How well do first-principles methods describe Hg3Se2Cl2 (I213)?

Band gap
- calculated, HSE: 2.89 eV
- calculated, GGA-PBE: 1.81 eV
- calculated, GGA-PBEsol: 1.82 eV
- calculated, GW (G0W0@HSE06): 3.52 eV
- calculated, SCAN: 2.11 eV
- calculated, MVS: 2.97 eV
- calculated, LDA: 1.71 eV
- calculated, HISS+SOC: 3.35 eV
- calculated, r²SCAN: 2.27 eV
- calculated, PBEsol+D3(BJ): 1.82 eV
- calculated, HSE06+D3: 2.88 eV
- calculated, r2SCAN+rVV10: 2.22 eV
- expt.: 3.2 eV (diffuse reflectance)

Lattice constant a
- calculated, GGA-PBEsol: 9.091 Å
- calculated, HSE: 9.273 Å
- expt.: 9.06 Å (cubic)

Density
- calculated, HSE: 6.92 g/cm³
- calculated, r2SCAN+rVV10: 7.42 g/cm³
- calculated, GGA-PBE: 6.72 g/cm³
- calculated, r²SCAN: 7.12 g/cm³
- calculated, HSE06+D3: 7.53 g/cm³
- expt.: 7.65 g/cm³ (cubic, X-ray density)

Volume
- calculated, HSE: 28.48 Å³/atom
- calculated, HSE06+D3: 26.17 Å³/atom
- calculated, MACE-MPA-0 (machine-learned potential): 29.49 Å³/atom
- calculated, r²SCAN: 27.66 Å³/atom
- calculated, GGA-PBE: 29.34 Å³/atom
- calculated, GGA-PBEsol: 26.73 Å³/atom
- calculated, r2SCAN+rVV10: 26.54 Å³/atom
- expt.: 26.56 Å³/atom (diffraction)